Compound & Space group & System & Theory & Remark & Result & experimental value \\
\hline
SrBiAsO6 & P312 & -2.4% biaxial strain in the (0001) plane & HSE & - & unit-cell edge length a 5.093 angstrom; c 5.512 angstrom; ρ 6.269 g cm⁻³; ⟨d$_{NN}$⟩ 1.933 angstrom; minimum first-shell distance around Sr 2.528 angstrom; longest center-to-vertex distance in the Sr coordination polyhedron 2.528 angstrom & - \\
chalcopyrite ZnSnP2 & I-42d & +2% biaxial strain in the (001) plane & GGA-PBEsol & - & unit-cell edge length a 5.736 angstrom; c 11.06 angstrom; ρ 4.493 g cm⁻³; ⟨d$_{NN}$⟩ 2.419 angstrom; minimum first-shell distance around Sn 2.531 angstrom; longest center-to-vertex distance in the Sn coordination polyhedron 2.531 angstrom & unstrained ZnSnP2 (chalcopyrite, I-42d): a = 5.651, c = 11.302 Å (ordered, X-ray diffraction), density 4.52 g/cm³ (298 K, X-ray) \\
Cs2 F5 Hg1 & P4/mmm & - & r²SCAN & - & unit-cell edge length a 6.370 angstrom; c 4.600 angstrom; ρ 4.995 g cm⁻³; ⟨d$_{NN}$⟩ 2.398 angstrom & - \\
L21 VRu$_{2}$Si & - & - & r²SCAN & not the ground state & unit-cell edge length a 5.899 angstrom; ρ 9.098 g cm⁻³; ⟨d$_{NN}$⟩ 2.554 angstrom; minimum first-shell distance around V 2.554 angstrom; longest center-to-vertex distance in the V coordination polyhedron 2.554 angstrom & - \\
TaIrCoAl & R3m & - & r²SCAN & - & unit-cell edge length a 4.328 angstrom; c 10.59 angstrom; ρ 13.31 g cm⁻³; ⟨d$_{NN}$⟩ 2.647 angstrom; minimum first-shell distance around Ir 2.646 angstrom; longest center-to-vertex distance in the Ir coordination polyhedron 2.650 angstrom & - \\
C3 Ge5 & Cm & +2% (001) biaxial strain & r²SCAN & - & unit-cell edge length a 11.21 angstrom; lattice constant b 3.478 angstrom; c 6.154 angstrom; ρ 5.583 g cm⁻³; ⟨d$_{NN}$⟩ 1.930 angstrom; minimum first-shell distance around C 1.584 angstrom & - \\
Al1 B5 N6 & P3m1 & +1.5% (0001) biaxial strain & r²SCAN & - & unit-cell edge length a 2.684 angstrom; c 13.11 angstrom; ρ 3.350 g cm⁻³; ⟨d$_{NN}$⟩ 1.576 angstrom; minimum first-shell distance around N 1.528 angstrom; longest center-to-vertex distance in the N coordination polyhedron 1.640 angstrom & - \\
ordered LiZnAs$_{0.5}$P$_{0.5}$ & Cm & - & r²SCAN & - & unit-cell edge length a 14.98 angstrom; lattice constant b 4.065 angstrom; c 7.039 angstrom; ρ 4.397 g cm⁻³; ⟨d$_{NN}$⟩ 2.490 angstrom; cell angle beta (conventional cell) 118.0 deg & - \\
SnPbGe2Si8 & P1 & -1.2% biaxial strain in the (010) plane & r²SCAN & - & unit-cell edge length a 6.861 angstrom; lattice constant b 6.970 angstrom; c 6.889 angstrom; ρ 4.274 g cm⁻³; ⟨d$_{NN}$⟩ 2.385 angstrom; minimum first-shell distance around Ge 2.391 angstrom & - \\
F5 Ga1 In2 & I4mm & +1% [110] uniaxial strain & r2SCAN+rVV10 & - & unit-cell edge length a 5.867 angstrom; c 8.810 angstrom; ρ 4.320 g cm⁻³; ⟨d$_{NN}$⟩ 2.017 angstrom; minimum first-shell distance around Ga 1.792 angstrom; longest center-to-vertex distance in the Ga coordination polyhedron 1.871 angstrom & - \\
ordered Mg$_{0.5}$Cd$_{0.5}$S$_{0.5}$Te$_{0.5}$ & P3m1 & - & r²SCAN & - & unit-cell edge length a 4.359 angstrom; c 7.074 angstrom; ρ 4.227 g cm⁻³; ⟨d$_{NN}$⟩ 2.559 angstrom & - \\
stannite Cu$_{2}$HgSnS$_{4}$ & - & - & r²SCAN & - & unit-cell edge length a 5.588 angstrom; c 10.93 angstrom; ρ 5.593 g cm⁻³; ⟨d$_{NN}$⟩ 2.357 angstrom; minimum first-shell distance around Cu 2.307 angstrom; longest center-to-vertex distance in the Cu coordination polyhedron 2.307 angstrom & a = 5.575 Å (tetragonal), density 5.646 g/cm³ (stannite, 300 K, X-ray) \\
Ag2CdGeTe2Se2 & C2 & +0.75% biaxial strain in the (100) plane & r²SCAN & - & unit-cell edge length a 13.67 angstrom; lattice constant b 6.180 angstrom; c 6.152 angstrom; ρ 5.767 g cm⁻³; ⟨d$_{NN}$⟩ 2.552 angstrom; minimum first-shell distance around Ag 2.630 angstrom & - \\
2H-YCuO2 & P63/mmc & - & HSE & - & unit-cell edge length a 3.522 angstrom; c 11.41 angstrom; ρ 4.997 g cm⁻³; ⟨d$_{NN}$⟩ 1.938 angstrom; mean Y–neighbor distance (6 nearest neighbors) 2.278 angstrom & a = 3.522, c = 11.42 Å (powder) \\
Heusler MnPd$_{2}$Sn & - & - & r²SCAN & - & unit-cell edge length a 6.390 angstrom; ρ 9.837 g cm⁻³; ⟨d$_{NN}$⟩ 2.767 angstrom & a = 6.38 Å (L21, 298 K) \\
ordered Al$_{1.5}$Ga$_{0.5}$CO & Fmm2 & -1.6% [010] uniaxial strain & r²SCAN & - & unit-cell edge length a 6.549 angstrom; lattice constant b 6.521 angstrom; c 8.495 angstrom; ρ 3.784 g cm⁻³; ⟨d$_{NN}$⟩ 1.910 angstrom; minimum first-shell distance around Ga 1.904 angstrom & - \\
Al3 B1 W8 & P422 & - & r²SCAN & - & unit-cell edge length a 5.964 angstrom; c 4.892 angstrom; ρ 14.91 g cm⁻³; ⟨d$_{NN}$⟩ 2.457 angstrom & - \\
BaSi6N8O & Imm2 & -1.2% biaxial strain in the (001) plane & r²SCAN & - & unit-cell edge length a 8.023 angstrom; lattice constant b 9.600 angstrom; c 4.865 angstrom; ρ 3.845 g cm⁻³; ⟨d$_{NN}$⟩ 1.741 angstrom; minimum first-shell distance around Ba 2.804 angstrom & BaSi6N8O (Imm2): a = 8.063, b = 9.665, c = 4.831 Å (X-ray diffraction, on the paper's own axes) \\
ordered ZnSn$_{0.5}$Si$_{0.5}$As$_{1.5}$P$_{0.5}$ & P1 & - & r²SCAN & - & unit-cell edge length a 5.669 angstrom; lattice constant b 5.683 angstrom; c 6.889 angstrom; ρ 4.892 g cm⁻³; ⟨d$_{NN}$⟩ 2.369 angstrom & - \\
magnesium tetraphosphide (MgP$_{4}$) & P2$_{1}$/c & - & r²SCAN & - & unit-cell edge length a 5.173 angstrom; lattice constant b 5.106 angstrom; c 7.560 angstrom; ρ 2.494 g cm⁻³; ⟨d$_{NN}$⟩ 2.270 angstrom; cell angle beta (conventional cell) 98.75 deg & a = 5.144, b = 5.085, c = 7.526 Å (on the paper's own axes), density 2.56 g/cm³ (CdP4 type, powder, directly measured density) \\
Hg2 S3 Se3 Zn4 & P3m1 & +2% [0001] uniaxial strain & HSE & - & unit-cell edge length a 4.024 angstrom; c 20.28 angstrom; ρ 5.813 g cm⁻³; ⟨d$_{NN}$⟩ 2.429 angstrom; minimum first-shell distance around Zn 2.353 angstrom; longest center-to-vertex distance in the Zn coordination polyhedron 2.485 angstrom & - \\
ordered Cs$_{0.25}$K$_{0.25}$Rb$_{0.5}$MgSb & I4mm & - & r²SCAN & - & unit-cell edge length a 6.908 angstrom; c 17.30 angstrom; ρ 3.729 g cm⁻³; ⟨d$_{NN}$⟩ 3.190 angstrom & - \\
InAlN2 & P3m1 & - & r²SCAN & - & unit-cell edge length a 3.309 angstrom; c 5.456 angstrom; ρ 5.450 g cm⁻³; ⟨d$_{NN}$⟩ 1.951 angstrom; minimum first-shell distance around In 2.098 angstrom; longest center-to-vertex distance in the In coordination polyhedron 2.184 angstrom & - \\
SnPbGe3Si3 & Pm & -0.8% biaxial strain in the (001) plane & GGA-PBEsol & - & unit-cell edge length a 7.112 angstrom; lattice constant b 4.102 angstrom; c 7.190 angstrom; ρ 5.284 g cm⁻³; ⟨d$_{NN}$⟩ 2.476 angstrom; minimum first-shell distance around Ge 2.417 angstrom & - \\
Ca4SeSF4 & C2/m & - & r²SCAN & - & unit-cell edge length a 14.82 angstrom; lattice constant b 3.959 angstrom; c 6.861 angstrom; ρ 3.232 g cm⁻³; ⟨d$_{NN}$⟩ 2.432 angstrom; cell angle beta (conventional cell) 117.6 deg & - \\
NbWCN & Pmn21 & - & r²SCAN & - & unit-cell edge length a 2.927 angstrom; lattice constant b 5.720 angstrom; c 5.098 angstrom; ρ 11.78 g cm⁻³; ⟨d$_{NN}$⟩ 2.189 angstrom & - \\
Al1 Cu1 W1 & P3$_{1}$12 & - & r²SCAN & - & unit-cell edge length a 4.813 angstrom; c 6.373 angstrom; ρ 10.69 g cm⁻³; ⟨d$_{NN}$⟩ 2.632 angstrom & - \\
SnSiGe2 & P3m1 & at 6 GPa & r²SCAN & - & unit-cell edge length a 3.998 angstrom; c 6.668 angstrom; ρ 5.254 g cm⁻³; ⟨d$_{NN}$⟩ 2.436 angstrom; minimum first-shell distance around Ge 2.406 angstrom; longest center-to-vertex distance in the Ge coordination polyhedron 2.518 angstrom & - \\
As1 S1 Sc2 & R$\bar{3}$m & - & r²SCAN & - & unit-cell edge length a 3.783 angstrom; c 18.52 angstrom; ρ 4.273 g cm⁻³; ⟨d$_{NN}$⟩ 2.672 angstrom & - \\
hcp argon & P6$_{3}$/mmc & external pressure of 2 GPa & HSE06+D3 & - & unit-cell edge length a 3.521 angstrom; c 5.752 angstrom; ρ 2.148 g cm⁻³; ⟨d$_{NN}$⟩ 3.521 angstrom; minimum first-shell distance around Ar 3.521 angstrom; longest center-to-vertex distance in the Ar coordination polyhedron 3.522 angstrom & Ar (fcc, Fm-3m) at ambient pressure: density 1.771 g/cm³ (0 K); Ar (β, hP2, P63/mmc) at ambient pressure: a = 3.76, c = 6.141 Å (below 83.8 K) \\
ordered Hg$_{0.5}$Zn$_{0.5}$S & Pna2$_{1}$ & - & HSE & - & unit-cell edge length a 6.913 angstrom; lattice constant b 8.019 angstrom; c 6.559 angstrom; ρ 6.030 g cm⁻³; ⟨d$_{NN}$⟩ 2.402 angstrom; minimum first-shell distance around Zn 2.348 angstrom & - \\
As1 Na1 Se2 & R3m & - & HSE & - & unit-cell edge length a 3.877 angstrom; c 21.34 angstrom; ρ 4.589 g cm⁻³; ⟨d$_{NN}$⟩ 2.777 angstrom & - \\